{"formula": "rhombohedral C2CuHgO6", "sg": "R-3", "xc": "MACE-MPA-0 (machine-learned potential)", "E_form [eV per atom]": -1.1}
{"formula": "VZn3", "sg": "Pm-3m", "xc": "PBE", "lattice parameter along the a axis [angstrom]": 3.829, "mass density [g/cc]": 7.310, "average nearest-neighbor distance [angstrom]": 2.707, "experiment": "a = 3.848 Å (diffraction)"}
{"formula": "CsNaPb2Br6", "sg": "P4/mmm", "xc": "HSEsol", "calculated smallest direct gap [eV]": 2.163}
{"formula": "Mg3Cd5O8", "sg": "Pm", "xc": "PBEsol", "mean atomic volume [A^3/atom]": 14}
{"formula": "rhombohedral CuSbSe2", "sg": "R3m", "case": "at 0.5 GPa", "xc": "PBE", "mean atomic volume [A^3/atom]": 27}
{"formula": "Ta2VN3", "sg": "P-6", "xc": "LDA", "bulk modulus [GPa]": 323}
{"formula": "rhombohedral As2MgSn", "sg": "R3m", "case": "+3% strain applied along the [0001] axis", "xc": "SCAN", "remark": "doubtful", "mean density of states in a window of roughly ±0.2 eV centred on EF [states/eV per atom]": 0.054}
{"formula": "rhombohedral AlBiFe2O6", "sg": "R3", "case": "(0001) in-plane biaxial strain of -2.4%", "xc": "PBE", "strain along the (0001) plane normal [%]": 2.685}
{"formula": "monoclinic S3SeSn4", "sg": "Pm", "xc": "PBEsol", "electron band mass [mₑ]": 0.21}
{"formula": "Mn2Hg2S3Se", "sg": "R3m", "xc": "PBE", "remark": "not the ground state", "magnetization M [μB per atom]": 1.2}
{"formula": "monoclinic GeSnTe2", "sg": "C2/m", "case": "(100) in-plane biaxial strain of +1.5%", "xc": "PBE", "strain energy Es [meV/atom]": 2.511, "average in-plane normal stress (+ tensile, − compressive) [GPa]": 0.856}
{"formula": "trigonal Mg2O3Zn", "sg": "P-3m1", "case": "(0001) in-plane biaxial strain of +1%", "xc": "PBEsol", "electron band mass [mₑ]": 0.30}
{"formula": "Zn6GaBi", "sg": "R-3m", "xc": "PET-OMat-S (machine-learned potential)", "mean atomic volume [A^3/atom]": 19}
{"formula": "rhombohedral BiLi2NbO6", "sg": "R-3", "case": "(0001) in-plane biaxial strain of +1.5%", "xc": "PBE", "lattice parameter along the a axis [angstrom]": 5.346, "cell parameter along the c axis [angstrom]": 14.29, "mass density [g/cc]": 5.803, "average nearest-neighbor distance [angstrom]": 2.006, "shortest O–neighbor distance in the first coordination shell [angstrom]": 1.988, "d_max from O to its first coordination shell [angstrom]": 2.149}
{"formula": "hexagonal C2SiTi", "sg": "P6_3mc", "case": "+1.6% strain applied along the [0001] axis", "xc": "HSE06", "calculated smallest direct gap [eV]": 1.840}
{"formula": "orthorhombic O2PbSn", "sg": "Pma2", "case": "(001) in-plane biaxial strain of -1%", "xc": "rev-vdW-DF2", "mean atomic volume [A^3/atom]": 18}
{"formula": "tetragonal HfO7Pb3Ti", "sg": "I4mm", "xc": "r2SCAN", "mass density [g/cc]": 9.283, "average nearest-neighbor distance [angstrom]": 2.118, "lattice parameter along the a axis [angstrom]": 4.015, "cell parameter along the c axis [angstrom]": 21.31, "mean first-shell distance at the Pb site [angstrom]": 2.834}
{"formula": "tetragonal BaMnSb2", "sg": "I4/mmm", "case": "at 3 GPa", "xc": "WC", "magnetization M [μB per atom]": 0.0}
{"formula": "monoclinic GeO8Zr3", "sg": "C2/m", "xc": "MACE-MPA-0+D3(BJ) (machine-learned potential)", "remark": "without LO-TO splitting", "highest optical phonon frequency at Γ [cm^-1]": 754}
{"formula": "rhombohedral GaN7Sc3Y3", "sg": "R3m", "xc": "LDA", "E_form [eV per atom]": -2.1}
{"formula": "diamond-cubic Ge", "xc": "HSEsol", "calculated VBM–CBM gap [eV]": 0.3}
{"formula": "triclinic Fe4Li3O8Ti", "sg": "P-1", "xc": "PBE+U", "mean atomic volume [A^3/atom]": 10}
{"formula": "galena (PbS)", "sg": "Fm-3m", "xc": "PW91", "remark": "without LO-TO splitting", "highest optical phonon frequency at Γ [cm^-1]": 53, "experiment": "highest zone-centre phonon = 65.04 cm⁻¹ (300 K, zone-centre TO phonon)"}
{"formula": "triclinic Ge3N16Si6Sn3", "sg": "P1", "xc": "r2SCAN", "electron band mass [mₑ]": 0.34}